Calculations on Zn4GeSi3As8 (P-4) with MACE-MPA-0+D3(BJ) (machine-learned potential) yield an E_f of -0.15 eV per atom.
With LDA, we obtain for Fe3 Mn1 (P4/mmm, #123) a volume per atom of 10.4 Å³ per atom.
With PBE, we obtain for B2 CsI (-3.6% (110) biaxial strain) a low-frequency dielectric constant of 8.3. Measurements on unstrained CsI (Pm-3m) find a static permittivity of 6.59.
Calculations on Cd5Hg2SeTe6 (Imm2) (+3% biaxial strain in the (001) plane, other dimensions held) with r2SCAN yield a strain-induced change in total energy of 15.88 meV per atom and a mean biaxial stress (tension positive) of 2.313 GPa.
With HSE06, we obtain for SrMgF4 (P4/mmm) a theoretical Eg (direct) of 7.907 eV.
Calculations on FeS (P63/mmc) with PBEsol yield a mass per unit volume of 6.162 g/cm^3, a ⟨dNN⟩ of 2.282 Å, a unit-cell edge length a of 3.295 Å, a unit-cell edge length c of 5.037 Å and a ⟨d⟩ from the S site to its 6 NNs of 2.282 Å. Experiment gives FeS (phase not stated) a density of 4.84 g/cm³ (293 K).
Calculations on Mo1 Sn2 (P6_222, #180) with LDA yield a mass per unit volume of 9.863 g/cm^3, a ⟨dNN⟩ of 2.859 Å, a unit-cell edge length a of 5.143 Å, a unit-cell edge length c of 7.351 Å and a ⟨d⟩ from the Sn site to its 10 NNs of 2.929 Å.
With HSE06, we obtain for As1 Bi5 Se3 Te3 (P3m1, #156) (+2% (0001) biaxial strain) (remark: doubtful: the k-points may have missed a band edge, or a crossing of bands) a theoretical Eg (direct) of 0.385 eV.
Calculations on Ga1 N7 Sc5 Y1 (Cm, #8) (+1.6% (001) biaxial strain) with PBEsol yield a unit-cell edge length a of 10.72 Å, a b-axis length of 3.229 Å, a unit-cell edge length c of 9.534 Å, a mass per unit volume of 4.878 g/cm^3, a ⟨dNN⟩ of 2.200 Å and a shortest Ga–neighbor distance in the first coordination shell of 2.094 Å.
Calculations on Hf1 O5 W1 (Pm, #6) (+2% (100) biaxial strain) with PET-OMat-S (machine-learned potential) yield a volume per atom of 14.7 Å³ per atom.
Calculations on antiperovskite Sc3InN (-1.5% (001) biaxial strain) with PET-MAD-S 1.6 (machine-learned potential) yield a strain-induced change in total energy of 4.772 meV per atom and a mean biaxial stress (tension positive) of -3.058 GPa.
Calculations on ordered GaSe0.25S0.75 (P3m1, #156) (-1.2% uniaxial deformation along [1-100]) with PBE+D3(BJ) yield a strain-induced change in total energy of 1.106 meV per atom and an axial stress under uniaxial loading (tensile positive) of -1.175 GPa.
With LDA, we obtain for ordered Hf0.25Ti0.75Si (Pm, #6) (+3% (001) biaxial strain) a DOS near EF (about ±0.2 eV) of 0.328 states/eV per atom.
With WC, we obtain for RuFe (Cmmm) a magnetic moment per atom of 1.60 Bohr magnetons per atom.
With PBE, we obtain for InGa2Al3N6 (Cm) (+1.2% biaxial strain in the (010) plane) a unit-cell edge length a of 12.07 Å, a b-axis length of 3.199 Å, a unit-cell edge length c of 7.751 Å, a mass per unit volume of 4.818 g/cm^3, a ⟨dNN⟩ of 1.941 Å and a shortest Ga–neighbor distance in the first coordination shell of 1.950 Å.
With r2SCAN, we obtain for a 2D slab of Hf1 Mo1 Te4 (+1.6% in-plane biaxial strain) (remark: doubtful: the cells may differ in a second way, such as a distortion that only some of them made, so their differences needn't come from the stated change) a strain-induced change in total energy of 2.176 meV per atom and an average in-plane stress (tensile positive) of 0.963 N/m.
Calculations on ordered Ga0.75In0.25P (Cm, #8) with PBE yield a volume per atom of 22.2 Å³ per atom.
With vdW-DF-cx, we obtain for N2 Si1 Zn1 (P-6m2, #187) a lowest q = 0 optical phonon frequency ν_opt (minus sign if imaginary) of -242.0 cm^-1.
Calculations on Ge6 Si5 Sn1 (C2, #5) (+2% (010) biaxial strain) with r2SCAN yield a hole conductivity effective mass (directional harmonic mean) of 0.118 m0, a strain-induced change in total energy of 8.012 meV per atom and a mean biaxial stress (tension positive) of 2.789 GPa.
With PBE, we obtain for Ga2AlPAs2 (P3m1) a lowest q = 0 optical phonon frequency ν_opt (minus sign if imaginary) of 56.82 cm^-1.
Calculations on Fe1 Sb1 (P6_3/mmc, #194) (opposite spins on successive (10-10) layers) with WC (remark: doubtful: it includes the strain energy of another functional's geometry) yield an energy difference E − E(FM start) of -30.15 meV per Fe atom.
Calculations on As1 Fe1 Mn1 (P4/nmm, #129) (+1% (001) biaxial strain) with PBEsol yield a volume per atom of 13.0 Å³ per atom. When unstrained As1 Fe1 Mn1 (P4/nmm) is measured, the volume is 14.00 Å³/atom (diffraction).
With rSCAN, we obtain for Si4 Ta3 Zr1 (Pmm2, #25) a DOS near EF (about ±0.2 eV) of 0.395 states/eV per atom.
Calculations on Ag3 Co3 Sn2 (R3m, #160) with SevenNet-l3i5 (machine-learned potential) yield an E_f of 0.17 eV per atom.